* VFe₁₄Al (Cmmm): DFT-r2SCAN cell volume per atom 11.9 Å3/atom
* BiCuTe₂ (P3m1): r²SCAN+rVV10 cell volume per atom 29.1 Å3/atom
* chalcopyrite CuGaSe2 (I-42d): DFT-r2SCAN cell volume per atom 21.8 Å3/atom [expt.: volume = 21.76 Å³/atom (293 K, diffraction)]
* NaOCN (R3m): DFT-r2SCAN cell volume per atom 13.8 Å3/atom [expt.: volume = 13.93 Å³/atom (diffraction)]
* Ba(N₃)Cl (P2₁/m): r²SCANh cell volume per atom 19.4 Å3/atom
* Mn₂Ni (Immm): DFT-r2SCAN cell volume per atom 13.1 Å3/atom
* Fe₂O(SO₄)₂ (C2/m): r²SCAN+U cell volume per atom 11.9 Å3/atom
* VReO₄ (C2/m): DFT-r2SCAN cell volume per atom 10.3 Å3/atom